{"formula": "HfSi2", "sg": "Fddd", "xc": "CHGNet 0.3.0 (machine-learned potential)", "remark": "without LO-TO splitting", "highest optical phonon frequency at Γ [1/cm]": 281}
{"formula": "Ge₂LaO₆Ta", "sg": "C2/m", "xc": "MACE-MPA-0 (machine-learned potential)", "Voigt–Reuss–Hill shear modulus [GPa]": 37.49, "Young's modulus (Voigt–Reuss–Hill average) [GPa]": 97.57}
{"formula": "Fe₂IrNi", "sg": "P3m1", "xc": "r2SCAN", "theoretical band gap [eV]": 0.00}
{"formula": "HfSiO4", "sg": "I41md", "case": "at 20 GPa", "xc": "LDA", "volume per atom [Å3/atom]": 9.3, "measured": "HfSiO4 (I41/amd) at ambient pressure: volume = 10.73 Å³/atom (diffraction)"}
{"formula": "GeHf₄O₁₆Si₂Ti", "sg": "P4̄m2", "xc": "PET-OMat-S (machine-learned potential)", "minimum optical phonon frequency ω_min at the Γ point (imaginary modes negative) [1/cm]": 74.71}
{"formula": "MoS₄W", "case": "nanosheet", "xc": "PBEsol", "electron affinity [eV]": 3.99}
{"formula": "As₂Ga₃P", "sg": "Imm2", "case": "-0.75% uniaxial strain parallel to [001]", "xc": "HSE06@PBE", "theoretical band gap [eV]": 1.35}
{"formula": "α-magnesium sulphate", "xc": "LDA", "electron band mass [mₑ]": 0.50}
{"formula": "ZrS₂ (zirconium(IV) sulfide)", "sg": "P4₂/nmc", "xc": "PBE", "minimum optical phonon frequency ω_min at the Γ point (imaginary modes negative) [1/cm]": -64.29}
{"formula": "S₆Se₂Sn₃V", "sg": "P2/m", "case": "ε_biax = -1.6% in the (001) plane", "xc": "PBE+D3(BJ)", "magnetization M [μB per atom]": 0.07}
{"formula": "HgN₂Si", "sg": "P3m1", "case": "ε_biax = +2.4% in the (112̄0) plane", "xc": "PBEsol", "remark": "doubtful", "DOS near EF (about ±0.2 eV) [states/eV per atom]": 0.135}
{"formula": "C15 yttrium dialuminide", "case": "ε_biax = +1% in the (001) plane", "xc": "PBEsol", "volume per atom [Å3/atom]": 20.4}
{"formula": "Hf₂O₆SnSr", "sg": "P4/mmm", "xc": "LAK", "theoretical band gap [eV]": 3.62}
{"formula": "AlGaP₂", "sg": "P4̄m2", "xc": "PBEsol", "volume per atom [Å3/atom]": 20.3}
{"formula": "MoSe₄Ti", "case": "nanosheet, at the lattice parameters of HfTiSe₄", "xc": "revPBE", "workfunction [eV]": 5.13}
{"formula": "PtS₄Sn", "sg": "P3̄m1", "case": "ε_biax = +2.25% in the (0001) plane", "xc": "PBE0", "theoretical band gap [eV]": 1.66}
{"formula": "Al₃As₄In", "sg": "P4̄3m", "case": "+1% uniaxial strain parallel to [110]", "xc": "PBE", "volume per atom [Å3/atom]": 25.0}
{"formula": "CaCl2", "case": "sheet, +1.2% biaxial strain in its plane", "xc": "LDA", "ionisation energy [eV]": 8.30}
{"formula": "BaCuO₄Ti", "sg": "I4mm", "xc": "PBEsol", "unit-cell parameter a [Å]": 3.714, "c lattice constant [Å]": 12.67, "density [g cm⁻³]": 5.943, "mean nearest-neighbor separation [Å]": 2.036, "shortest Ti–neighbor distance in the first coordination shell [Å]": 2.025, "maximum first-shell Ti–neighbour separation r_max [Å]": 2.025}
{"formula": "WC-type MoN", "sg": "P-6m2", "xc": "PBE", "θD^el [K]": 661.1}
{"formula": "MnPS₃ (manganese thiophosphate)", "sg": "C2/m", "case": "-1.5% uniaxial strain parallel to [010]", "xc": "rev-vdW-DF2", "magnetization M [μB per atom]": 0.00}
{"formula": "Ge₂MgO₅Sn", "sg": "P3m1", "xc": "LDA+U", "remark": "doubtful", "DOS near EF (about ±0.2 eV) [states/eV per atom]": 0.069}
{"formula": "PdNiS2", "sg": "Pmm2", "xc": "PET-OMat-S (machine-learned potential)", "compression modulus [GPa]": 97}
{"formula": "GaSb₃Se₄Te₂", "case": "nanosheet, biaxially strained in plane by +3%", "xc": "PBE0@PBE", "theoretical band gap [eV]": 1.40}
{"formula": "AlGa₂InO₆", "sg": "R3", "xc": "SCAN", "electron band mass [mₑ]": 0.26}
{"formula": "Ni6Ge2P", "sg": "P-62m", "case": "+1% biaxial strain in the (0001) plane", "xc": "r2SCAN", "DOS near EF (about ±0.2 eV) [states/eV per atom]": 0.216}
{"formula": "CdMg₂O₆Zn₃", "sg": "R3", "case": "+2.4% strain along the [0001] axis, no transverse cell relaxation", "xc": "PBEsol", "remark": "without LO-TO splitting", "highest optical phonon frequency at Γ [1/cm]": 553}
{"formula": "2H-tin(IV) sulfide", "sg": "P3̄m1", "case": "-2% uniaxial strain parallel to [112̄0]", "xc": "PBE+D3(BJ)", "volume per atom [Å3/atom]": 22.4}
{"formula": "HgSnCO", "sg": "R3m", "case": "+5.4% shear strain between [1-100] and [0001]", "xc": "r2SCAN", "minimum optical phonon frequency ω_min at the Γ point (imaginary modes negative) [1/cm]": 22.76}
{"formula": "CdO₆Sn₅", "sg": "Pmm2", "xc": "PBE+D3(BJ)", "volume per atom [Å3/atom]": 17.1}
{"formula": "β-Ge₂Hg₃K₂S₈", "case": "strained +3.38% in shear between [001] and [010]", "xc": "PET-MAD-S 1.6 (machine-learned potential)", "E(ε) − E(0) [meV atom⁻¹]": 0.945, "stress in shear [GPa]": 0.349}
{"formula": "ZnTe (zinc telluride)", "xc": "PBE+D3(BJ)", "theoretical Eg^dir [eV]": 1.340, "measured": "band gap = 2.39 eV (2 K)"}